Computed values

crystal; symmetry; system; functional; remark; result; observed
VPtNi; Pmmm; (001) in-plane biaxial strain of -3%; MACE-MPA-0 (machine-learned potential); -; "energy difference ΔE with respect to the unstrained lattice 35.88 meV per atom; direction-averaged in-plane stress σip (positive for tension) -14.60 GPa"; -
LaLuTa2O8; C2; (100) in-plane biaxial strain of -2.4%; GGA-PBE; -; hole effective mass mh* harmonically averaged over directions 2.443 m0; -
KLi7O4; P-43m; -; PBE+D3(BJ); -; hole effective mass mh* harmonically averaged over directions 3.191 m0; -
YAlO3 (yttrium orthoaluminate); R-3c; -; GGA-PBE; -; volume per atom 10.4 Å3/atom; YAlO3 (P63/mmc): volume = 12.34 Å³/atom (diffraction)
Ge4SSe3; Pmm2; -; DFT-LDA; doubtful; hole effective mass mh* harmonically averaged over directions 0.104 m0; -
wurtzite indium nitride; -; -; GGA-PBE; -; "G_Hill 52.45 GPa; isotropic Young's modulus in the Voigt–Reuss–Hill (VRH) scheme 137.4 GPa; elastic stiffness c11 197.1 GPa; elastic stiffness c12 91.82 GPa; elastic stiffness c13 75.03 GPa; elastic stiffness c33 205.4 GPa"; "C12 = 104 GPa (298 K); InN (P63mc): C11 = 225 GPa (film, grazing-incidence inelastic x-ray scattering), C13 = 108 GPa (film, grazing-incidence inelastic x-ray scattering), C33 = 265 GPa (film, grazing-incidence inelastic x-ray scattering)"
ZnAl; R-3m; -; PET-MAD-S 1.6 (machine-learned potential); -; ΔE relative to Cm -9.83 meV per atom; -
K2LiFeH6; P4/mmm; -; AM05; -; ΔEf 0.03 eV atom⁻¹; -
CoNi3GeSi3; Pm; -; SevenNet-l3i5 (machine-learned potential); -; bulk modulus B 173 GPa; -
hexagonal gallium nitride; -; -; GGA-PBEsol; -; "lowest optical phonon frequency at Γ (imaginary shown as negative) 136.7 cm^-1; average high-frequency dielectric constant 5.903; long-wavelength index of refraction (isotropic average) 2.430"; electronic permittivity = 5.35 (wurtzite, high-frequency), refractive index = 2.29 (300 K, infrared)
Hf2ZrS6; P-3m1; -; GGA-PBE; -; theoretical energy band gap 0.93 eV; -
Sn5Cu3O8; P4mm; (001) in-plane biaxial strain of -1.5%; rev-vdW-DF2; -; volume per atom 16.3 Å3/atom; -
ZnTe; F-43m; -; r2SCAN meta-GGA; -; theoretical Eg (direct) 1.852 eV; band gap = 2.26 eV (298 K)
InAsO4 (indium arsenate); Cmcm; -; GGA-PBE; -; bulk modulus B 74 GPa; -
MnFeCo6; P4/mmm; -; GGA-PBEsol; doubtful; spin polarization near the Fermi level 2.63 %; -
MnFePtNi; Pmmm; +2% biaxial strain in the (100) plane; GGA-PBEsol; not the ground state; "electronic density of states near the Fermi level (within about 0.2 eV) 1.176 states/eV per atom; spin polarization near the Fermi level 20.40 %; maximum site-projected spin moment 2.720 μB; energy difference ΔE with respect to the unstrained lattice 7.052 meV per atom; direction-averaged in-plane stress σip (positive for tension) 4.207 GPa"; -
pyrochlore Lu2Zr2O7; Fd-3m; -; GGA-PBE; -; "VRH Poisson's ratio 0.275; longitudinal wave velocity of the polycrystalline aggregate 6.184 km/s; polycrystalline transverse sound velocity 3.444 km/s; elastic Debye temperature θD 485.2 K"; -
Ba2PbHfO6; P4/mmm; -; SevenNet-0+D3(BJ) (machine-learned potential); -; elastic stiffness c44 70.66 GPa; -
α-quartz silica; -; -; GGA-PBEsol; -; ΔE relative to Cmcm -9.41 meV per atom; -
HfZrSnS6; P3m1; -; SCAN; -; electronic density of states near the Fermi level (within about 0.2 eV) 0.358 states/eV per atom; -
HfNbTi2O8; Cmmm; -; GGA-PBE; -; maximum site-projected spin moment 0.257 μB; -
RuIn2; Fddd; -; MACE-MPA-0 (machine-learned potential); -; "G_Hill 37.04 GPa; isotropic Young's modulus in the Voigt–Reuss–Hill (VRH) scheme 100.1 GPa; VRH Poisson's ratio 0.351; longitudinal wave velocity of the polycrystalline aggregate 4.056 km/s; polycrystalline transverse sound velocity 1.943 km/s; elastic Debye temperature θD 245.2 K"; -
wurtzite CdSe; P63mc; -; GGA-PBEsol; -; bulk modulus B 52 GPa; bulk modulus = 53 GPa (wurtzite)
Sr2Co2O5; P4/mmm; FM; r2SCAN meta-GGA; -; net magnetic moment μ 0.64 μB per atom; -